First-principles data

Formula  Space group  Case  Functional  Remark  Result  lab value
Ta₂WSnTe₈  P3m1  -  vdW-DF3-opt2  -  D(E) averaged from about 0.4 eV below to about 0.4 eV above EF 0.571 states/eV per atom  -
CaRu2S6  P-31m  -  r²SCAN  -  average volume per atom 18.3 Å3/atom  -
Ba₃Be₃As₂PH₃  R3  -  PET-OMAD-S (machine-learned potential)  -  GH 43.48 GPa; modulus of elasticity (Hill average) 103.9 GPa; highest Γ-point phonon frequency of the simulation cell 1495 cm^-1; ΔE_mix vs. P3m1 BaBePH and P3m1 BaBeAsH -0.753 meV atom⁻¹; νH 0.195; polycrystalline longitudinal sound velocity 4.827 km/s  -
ordered GaSb₀.₄As₀.₆  Cm  -  r²SCAN  -  average distance between Ga and its 4 nearest neighbours 2.537 Å  -
MgZnP  C2/m  -  r²SCAN  without LO-TO splitting  highest phonon wavenumber at q = 0 (without LO–TO splitting) 339 cm^-1  -
magnesium telluride  R3̄m  -2% strain applied along the [112̄0] axis  rVV10  -  frequency of the lowest Γ-point optical mode (negative values denote imaginary frequencies) 58.58 cm^-1  -
CaIn₃Zn  I4mm  -  HSE  doubtful: it includes the strain energy of another functional's geometry  heat of formation -0.29 eV atom⁻¹  -
ZrPtS₂Te₂  P3m1  -  rev-vdW-DF2  -  heat of formation -0.98 eV atom⁻¹  -
RbCsMgBrCl₃  I4mm  +3% isotropic strain within the (001) plane  WC  -  strain energy per atom 7.638 meV atom⁻¹; mean in-plane normal stress in the tension-positive convention 1.222 GPa  -
CSe  P2₁3  -  vdW-DF-C09  -  average volume per atom 21.2 Å3/atom  -
PbBiO₂F  P2₁/m  +0.75% strain applied along the [001] axis  HSE  -  calculated minimum direct band gap 3.401 eV  -
HfNbF₆  Fm3̄m  -  LAK  doubtful: it includes the strain energy of another functional's geometry  heat of formation -3.32 eV atom⁻¹  -
LiAuTe  P63mc  -  HSE12s  -  calculated Eg 0.00 eV  -
KInS₂  I4̄m2  -  GGA-PBEsol  -  average volume per atom 25.5 Å3/atom  KInS2 (C2/c): volume = 27.91 Å³/atom (diffraction)
Ge3C  R3m  -  DFT-LDA  -  D(E) averaged from about 0.2 eV below to about 0.2 eV above EF 0.162 states/eV per atom; average electron speed at the Fermi level 4.506 10⁵ m/s; GH 49.52 GPa; modulus of elasticity (Hill average) 127.1 GPa; stiffness matrix element C11 144.8 GPa; stiffness matrix element C12 60.66 GPa  -
zinc-blende AlAs  F-43m  -  RPA@r2SCAN  -  heat of formation -0.67 eV atom⁻¹  formation enthalpy = -27 kcal/mol, or -0.585 eV/atom
Ba₃Se₂Te  P3̄m1  -  DFT-LDA  -  direction-averaged hole mass mh (harmonic mean) 0.464 m0; GH 22.38 GPa; modulus of elasticity (Hill average) 56.79 GPa; stiffness matrix element C11 69.03 GPa; stiffness matrix element C12 22.14 GPa  -
silicon dioxide  R32  external pressure of 20 GPa  OFR2  -  average volume per atom 11.7 Å3/atom  SiO2 (P3221) at ambient pressure: volume = 12.56 Å³/atom (diffraction)
HfAg₂  P4/nmm  external pressure of 2.5 GPa  r²SCAN  without LO-TO splitting  highest phonon wavenumber at q = 0 (without LO–TO splitting) 171 cm^-1  -
selenium monosulfide  P1  +3% isotropic strain within the (010) plane  r2SCAN+rVV10  doubtful: it relaxed to a cell whose proportions differ from the given one's by over 8%  strain energy per atom 7.706 meV atom⁻¹; mean in-plane normal stress in the tension-positive convention 1.626 GPa  -
TiWAlC  P-3m1  -  r²SCAN  -  crystallographic density Dx 8.377 g/cm³; mean nearest-neighbor separation 2.274 Å; unit cell dimension a 3.019 Å; unit cell dimension c 13.60 Å; mean W-site bond distance (CN = 3) 2.127 Å  -
Ti3VCN3  Pmm2  -  GGA-PBEsol  -  K0 302 GPa  -
V₃N  P6₃22  -  PET-OMat-S (machine-learned potential)  without LO-TO splitting  highest phonon wavenumber at q = 0 (without LO–TO splitting) 666 cm^-1  -
Ti2ZrZn3  P4/mmm  on the lattice of Ti2NbZn3  r²SCAN  -  D(E) averaged from about 0.2 eV below to about 0.2 eV above EF 0.859 states/eV per atom; unscreened plasma energy averaged over polarisation directions 4.983 eV; Drude ħω_p (ab-plane component) 5.487 eV; intraband plasma energy for polarisation parallel to the c axis 3.778 eV; (ρλ)_avg over directions 8.841 10⁻¹⁶ Ω m²; in-plane ρλ product 7.028 10⁻¹⁶ Ω m²  -
NiCoGe₂Si₂  R3m  -  AM05  -  average volume per atom 13.7 Å3/atom  -
CdO  R3m  -  PBEsol+D3(BJ)  -  average volume per atom 15.7 Å3/atom  CdO (Fm-3m): volume = 12.95 Å³/atom (diffraction)
Al₄AsS₃  I4/mmm  -  r2SCAN+rVV10  -  average volume per atom 17.2 Å3/atom  -
Ta2NbW5  Pmm2  -  GGA-PBEsol  -  calculated Eg 0.00 eV  -
ordered In₀.₈Al₀.₂P₀.₂As₀.₈  Imm2  +1% strain applied along the [100] axis  HSEsol  -  average volume per atom 26.1 Å3/atom  -
Ba₆ZrO₈  Fm3̄m  -  r2SCAN+D3(BJ)  -  highest Γ-point phonon frequency of the simulation cell 547.4 cm^-1  -
rock-salt scandium monoselenide  -  +2% (001) biaxial strain, out-of-plane dimension fixed  DFT-LDA  without LO-TO splitting  highest phonon wavenumber at q = 0 (without LO–TO splitting) 259 cm^-1  -
strontium monotelluride  P6₃/mmc  external pressure of 3 GPa  HSE  -  calculated Eg 2.45 eV  SrTe (Fm-3m) at ambient pressure: smallest direct gap = 3.6 eV (optical spectroscopy)